At the PBEsol level, orthorhombic Na$_{2}$MgSe$_{2}$ (Ibam, No. 72) shows an average electron effective mass of 0.21 mₑ.
At the PBE+D3(BJ) level, orthorhombic ordered W$_{0.25}$Mo$_{0.75}$S$_{2}$ (Pmm2, No. 25) (pressure: 3 GPa) shows a mean atomic volume of 16.5 Å3/atom.
At the HSE06@PBE level, Janus SnSSe (P3m1, No. 156) shows a calculated bandgap of 1.43 eV. In the lab, SnSSe (alloy, P-3m1) shows a band gap of 1.59 eV (nanostructure, diffuse reflectance).
According to WC, CoMg2 (P-3m1) has a net spin moment of 0.40 μB/atom.
According to EAM (force field), Al7Mo (Pm-3) has a G$_{Hill}$ of 24.45 GPa, an E$_{VRH}$ of 66.80 GPa, a c$_{11}$ of 125.2 GPa, a c$_{12}$ of 62.29 GPa, a c$_{44}$ of 20.64 GPa and a Poisson's ratio from the Hill-averaged bulk and shear moduli of 0.366.
According to PBEsol, Fe2CoNiB4 (Pm) (-1% biaxial strain in the (100) plane) has a unit-cell parameter a of 3.975 Å, a b of 2.956 Å, a cell parameter along the c axis of 5.155 Å, a ρ of 7.472 g cm⁻³, a mean nearest-neighbour (NN) spacing of 1.944 Å and a shortest Co–neighbor distance in the first coordination shell of 2.071 Å.
At the PBEsol level, high quartz (silicon dioxide) (-2.4% (11$\bar{2}$0) biaxial strain) shows a total energy per atom referenced to zero strain of 10.10 meV per atom and a mean in-plane stress (negative in compression) of -4.860 GPa.
According to PET-OMat-S (machine-learned potential), Ge6SeTe5 (Cm) (remark: without LO-TO splitting) has a highest phonon wavenumber at q = 0 (without LO–TO splitting) of 185 1/cm.